DFT results

We ran r2SCAN on Ba₂Al₂O₅ (#71) (remark: doubtful) and found that its directional harmonic mean hole mass ⟨1/m_h*⟩⁻¹ is 2.021 m_0.
When GeSb₄S₇ (#164) is calculated with TASK, the electron effective mass m* is 0.28 m_0.
When MnFe₃N₄ (#215) is calculated with AM05, the total magnetic moment per atom is 0.0 μB/atom.
When Au₂InSeS₂ (#9) is calculated with r2SCAN, the mean distance between the gold site and the 4 closest atoms is 2.584 Å.
We ran r2SCAN+rVV10 on CrAsS₄ (#12) (input structure: variant 2 in space group C2/m) and found that its total magnetic moment per atom is 0.4 μB/atom.
When Pb₅CdSeTe₅ (#156) ((0001) in-plane biaxial strain of -2.4%) is calculated with SCAN+rVV10, the directional harmonic mean hole mass ⟨1/m_h*⟩⁻¹ is 0.165 m_0.
We ran r2SCAN on PtMnPb₂O₆ (#148) and found that its mass density is 10.39 g cm⁻³, its average nearest-neighbor distance ⟨d_NN⟩ is 2.064 Å, its a-axis lattice constant is 5.620 Å, its unit cell dimension c is 13.32 Å and its mean distance between the manganese site and the 6 closest atoms is 1.957 Å.
We ran PBEsol+SOC on Fe₂AgGa₃ (#123) (at the lattice parameters of Fe₂AgAl₃) and found that its density of states within about 0.2 eV of the Fermi energy is 0.786 states/eV per atom, its largest on-site spin moment is 0.392 μB and its maximum absolute local orbital moment is 0.013 μB.
When Au₂AgPd₇Sn₂ (#8) is calculated with r2SCAN, the ΔH_f is -0.3 eV/atom.
We ran PBEsol on Sc₄SbS₂ (#63) and found that its elastic-constant Debye temperature T_D is 396.2 K.
We ran PBEsol on pretulite (scandium orthophosphate) and found that its V/N is 10 Å³ per atom. As measured, it has a volume of 10.43 Å³/atom (diffraction).
When Sr₂IrGa₂ (#12) is calculated with HSE06, the density of states within about 0.2 eV of the Fermi energy is 0.506 states/eV per atom.
We ran HSE06 on LiCuZnHfS₄ (#16) (uniaxial strain ∥ [010]: -1%) and found that its longest Li–neighbour distance in the first coordination sphere is 2.396 Å and its average transverse strain is 0.348 %.
When ZrCo3 (Pm-3m) (on the lattice of ZrIr3) is calculated with r2SCAN, the total magnetic moment per atom is 0.7 μB/atom.
When MnCoFe2 (P4/mmm) (+0.75% uniaxial strain along [001]) is calculated with PBEsol, the total magnetic moment per atom is 1.8 μB/atom.
When C₈H₆N₂O₂S₄ (#2) (at a pressure of 2 GPa) is calculated with HSE06+D3, the longest S–neighbour distance in the first coordination sphere is 1.736 Å and the volume change is -11.61 %.